First-principles data

formula  symmetry  case  theory  remark  result  expt.
rutile SnO2  P42/mnm  at 4 GPa  rev-vdW-DF2  -  calculated band gap 0.6 eV  SnO2 (rutile, P42/mnm) at ambient pressure: band gap = 3.8 eV (powder, UV-vis-NIR diffuse reflectance)
cubic double perovskite barium zinc tungstate  -  under 4 GPa pressure  HSE06@PBE  -  calculated lowest direct band-gap energy E_dir 4.990 eV  -
AlBNAs  #160  ε_biax = +2.4% in the (10-10) plane, all other strains zero  LAK  -  calculated band gap 1.0 eV  -
chalcopyrite copper indium telluride  -  under 1.5 GPa pressure  GGA-PBEsol  -  mean atomic volume 29 Å³/atom  CuInTe2 (I-42d) at ambient pressure: volume = 29.33 Å³/atom (diffraction)
copper  #225  -  EAM (force field)  -  mean atomic volume 12 Å³/atom  volume = 11.50 Å³/atom (diffraction)
In3Pt2  #164  -  r²SCAN  -  DOS near E_F (about ±0.2 eV) 0.206 states/eV per atom; direction-averaged Drude plasma frequency 5.375 eV; intraband plasma energy for polarisation parallel to the basal plane 5.879 eV; c-axis Drude plasma frequency 4.189 eV; orientationally averaged ρλ figure of merit 18.63 10⁻¹⁶ Ω m²; (ρλ)_ab 15.82 10⁻¹⁶ Ω m²  -
zincblende boron phosphide  #216  under 10 GPa pressure  GGA-PBE  -  mean atomic volume 11 Å³/atom  BP (F-43m) at ambient pressure: volume = 11.68 Å³/atom (diffraction)
Nb2TaVC4  #119  at the lattice parameters of HfTaNb2C4  r²SCAN  -  calculated band gap 0.0 eV  -
α-Ta2C  P-3m1  at 9 GPa  GGA-PBEsol  -  300 K lattice-scattering resistivity in the basal plane 14.23 μΩ·cm; phonon resistivity ρ_ph parallel to c at T = 300 K 11.71 μΩ·cm; e-ph coupling constant 0.171; electronic MFP λ_e (T = 300 K) 19.41 nm  Ta2C (P-3m1) at ambient pressure: resistivity = 49 μΩ cm (293 K)
AlNb2C MAX phase  -  biaxially strained by -3% in the (10-10) plane  PET-OMat-S (machine-learned potential)  -  mean atomic volume 14 Å³/atom  -
Al3S2  #155  -  LDA  -  lowest zone-center optical phonon frequency (negative if imaginary) 98.62 cm^-1  -
L12 Pt3Y  -  -  GGA-PBE  doubtful  DOS near E_F (about ±0.2 eV) 0.728 states/eV per atom  -
HfV3N4  P4/mmm  -  r²SCAN  -  K_0 288 GPa  -
ordered Ga0.5Al0.5Sb  #115  -  GGA-PBEsol  -  K_0 53 GPa  -
SnAg3  #221  -  PET-OMAD-S (machine-learned potential)  -  mean atomic volume 18 Å³/atom  SnAg3 (Pmmn): volume = 18.49 Å³/atom (diffraction)
ZrSi2N3  #164  -  PET-OMat-S (machine-learned potential)  -  mean atomic volume 9 Å³/atom  -
GeSi3  Fmm2  -  GGA-PBEsol  -  K_0 80 GPa  -
HfSiC2  #156  biaxially strained by -1.6% in the (0001) plane  GGA-PBEsol  -  unit-cell parameter a 3.311 Å; c-axis lattice parameter 5.410 Å; ρ 7.456 g/cc; average nearest-neighbor distance 1.940 Å; shortest C–X distance (X in the first shell) 1.854 Å; longest C–neighbour distance in the first coordination sphere 2.236 Å  -
zincblende zinc sulphide  -  -  GGA-PBEsol  -  mean atomic volume 19 Å³/atom  volume = 20.51 Å³/atom (diffraction)
wurtzite GaN  P63mc  -1% uniaxial strain along [0001]  GGA-PBEsol  without LO-TO splitting  top zone-centre optical mode 686 cm^-1  unstrained GaN (P63mc): highest zone-centre phonon = 692 cm⁻¹ (300 K, inelastic x-ray scattering)
AlB2-type tantalum diboride  #191  -  GGA-PBE  -  mean atomic volume 9 Å³/atom  volume = 8.90 Å³/atom (diffraction)
ordered W0.6Mo0.4  #166  -  r²SCAN  -  DOS near E_F (about ±0.2 eV) 0.434 states/eV per atom; direction-averaged Drude plasma frequency 7.720 eV; intraband plasma energy for polarisation parallel to the basal plane 7.703 eV; c-axis Drude plasma frequency 7.753 eV; orientationally averaged ρλ figure of merit 7.813 10⁻¹⁶ Ω m²; (ρλ)_ab 7.833 10⁻¹⁶ Ω m²  -
HfNi2Si2  I4/mmm  -  LDA  -  mean atomic volume 13 Å³/atom  -
L12 ScAl3  Pm-3m  -  GGA-PBEsol  -  mean atomic volume 17 Å³/atom  -